Simulation summary

According to r2SCAN meta-GGA, Mn8Pt7Be in I4/mmm has a volume of 14.4 Å³ per atom.
At the r²SCAN+U level, the (10-1) surface of Tl2Ba5Mn5(SO4)12 in P1 (remark: may be polar) shows a surface energy of 0.49 J/m².
At the r²SCAN+rVV10 level, PbYBi10OSe8 in Cm shows a net moment of 0.00 μB per atom.
At the HSE06+D3 level, LuAlTeS2 in R-3m shows a volume of 25.6 Å³ per atom.
At the HSE06 hybrid DFT level, Ba2Sc2O5 in Pbam shows a computed least direct gap of 4.32 eV.
According to r2SCAN meta-GGA, Mg3Os2O8 in C2/m has a volume of 11.0 Å³ per atom.
According to r2SCAN meta-GGA, alpha-tin monosulfide in Pnma has an energy of formation of -0.49 eV per atom. In experiments on it, the formation enthalpy is -100 kJ/mol (298 K).
According to r²SCAN+rVV10, Na3ScCl6 in P21/c has a shear modulus of 14 GPa and a Young's modulus of 35 GPa.
According to r²SCAN+rVV10, silicon disulfide in C2/c has a density of 2.20 g/cm³ and a cohesive energy of 4.41 eV/atom. When SiS2 (Ibam) is measured, the cohesive energy is 4.21 eV per atom (heats of formation). When SiS2 (orthorhombic, Ibam) is measured, the density is 2.02 g/cm³.
According to r2SCAN meta-GGA, the (10-10) surface of TeO3 in R-3c has a surface energy of 1.43 J/m².
According to r²SCAN+rVV10, Li2VF6 in R-3 has a volume of 10.9 Å³ per atom.
At the r2SCAN meta-GGA level, a (01-15) slab of Y2Mg2Si2Te in R-3m (remark: on (01−15), N next to Y, H to Si and Y) shows a barrier to splitting adsorbed NH3 in r2SCAN of 1.04 eV, a transition-state energy for splitting NH3 in r2SCAN of -0.07 eV and an energy of NH3's fragments side by side in r2SCAN of -0.50 eV.
At the r²SCAN+rVV10 level, magnesium cyanamide in I-42d shows a bulk modulus of 254 GPa.
At the r2SCAN meta-GGA level, BiAlTeO6 in P312 shows an energy of formation of -1.83 eV per atom.
According to r2SCAN meta-GGA, Ti11GeSi4 in I422 has a shear modulus of 93 GPa and a Young's modulus of 229 GPa.
At the a learned potential, on a structure that the potential relaxed and DFT didn't level, Ir2Ga2Si in Pbcn shows a volume by a learned potential, on a structure that it relaxed and DFT didn't of 14.79 Å³ per atom, a formation energy by a learned potential, on a structure that it relaxed and DFT didn't of -0.529 eV per atom and an energy above rivals by a learned potential, on a structure that it relaxed and DFT didn't of 56 meV per atom.
At the r²SCAN+rVV10 level, K3Bi3SnS8 in R-3m shows a binding energy of a hydrogen-like donor of 23.3 meV, an orbital radius of a hydrogen-like donor of 15.2 Å and a static permittivity that screens a point charge of 21.1.
At the r2SCAN meta-GGA level, a (201) slab of Ca3Y2GeS4 in C2/m shows a surface energy of 0.61 J/m².
At the r2SCAN meta-GGA level, niobium(V) oxide in P64 shows a volume of 16.0 Å³ per atom. As measured, Nb2O5 (C2/c) has a volume of 11.91 Å³/atom (diffraction).
According to r2SCAN meta-GGA, a neutral iridium vacancy in Ir2Ga in Pm (Ir-rich growth conditions) has a defect formation energy of 0.90 eV.
At the r²SCAN+rVV10 level, CsHf12Te4Se4 in P4mm (nonmagnetic calculation) shows a volume of 28.6 Å³ per atom.
According to r2SCAN meta-GGA, Ca6TaO8 in Fm-3m has an energy of formation of -3.15 eV per atom.
According to HSE06 hybrid DFT, K3MoO5 in P4/nmm has an energy of formation of -1.81 eV per atom.
According to the study of doping limits (r²SCAN, against HSE06's band edges), silver thiophosphate in Pmn21 has a n-type doping limit below the conduction-band bottom of 1.01 eV.
At the G0W0@r²SCAN level, LaTiTaO6 in P312 shows a computed excess of the least direct gap over the band gap by G0W0, before the exciton of 0.08 eV.
According to r2SCAN meta-GGA, CsSc3Te4 in P-3m1 has a bulk modulus of 42 GPa.
At the HSE06 hybrid DFT level, Cs4Bi2O5 in P-1 shows a computed least direct gap of 3.67 eV.
At the r²SCAN+U level, MnSbO4 in Cmmm shows a net moment of 0.00 μB per atom.
According to r2SCAN meta-GGA, Ta3VO in Cm has a volume of 14.6 Å³ per atom.
At the r²SCAN+rVV10, against HSE06's band edges level, an interstitial hydrogen atom in Se4S in C2 (remark: relaxed again to a volume 9% smaller than its try's) shows a defect's donor level, below the conduction-band bottom of 1.36 eV, a defect's acceptor level, above the valence-band top of 0.77 eV, a defect's deepest level, from the nearer band edge of 0.77 eV and a formation energy of interstitial H⁺ at the valence-band top of 0.89 eV.
According to DFT-LDA, SrBeSi in P63/mmc (compare: mixture) has a volume in LDA of 20.29 Å³ per atom and a formation energy in LDA of -0.305 eV per atom.
According to r2SCAN meta-GGA, Mn2Cr5SbO12 in P-3m1 has a density of 5.24 g/cm³, an energy above competing phases of 35 meV/atom and a cohesive energy of 5.22 eV/atom.